How well do first-principles methods describe Mo9O26 (P2/c)?

Volume. Calculations give 14.22 Å³/atom with r2SCANh, 14.39 Å³/atom with HSE06, 14.32 Å³/atom with r2SCAN+U and 14.31 Å³/atom with r²SCAN. In the lab it is 13.86 Å³/atom (diffraction).